Calculated properties

formula; space group; case; theory; remark; highest-frequency Γ mode without LO–TO splitting [cm⁻¹]; experiment
MoP (molybdenum phosphide); P6̄m2, no. 187; (112̄0)-plane biaxial strain: +1%; HISS; without LO-TO splitting; 429; unstrained MoP (P-6m2): highest zone-centre phonon = 409 cm⁻¹ (single crystal, Raman at room temperature)